DFT results

Task: estimate the PBEsol+SOC result for HfFeIrAl (F-43m) (in the HfFeIrIn lattice).
Answer: maximum local spin moment 0.001 μ_B

Q: What does HSE06 give for RbIrF6 (R-3m)?
A: The maximum local spin moment is 1.394 μ_B.

Task: estimate the PBEsol+SOC result for RbFeS2 (C2/c).
Answer: maximum local spin moment 2.988 μ_B and maximum magnitude of the site-projected orbital moment 0.036 μ_B
Experimentally, it has an ordered moment of 1.83 μB (for Fe, ordered moment quoted from Bronger and co-workers).

Q: What does r²SCANh give for SrVF6 (R-3m) (+2% biaxial strain in the (11-20) plane)?
A: The maximum local spin moment is 0.833 μ_B, the total energy per atom referenced to zero strain is -0.033 meV/atom and the mean in-plane normal stress in the tension-positive convention is 0.984 GPa.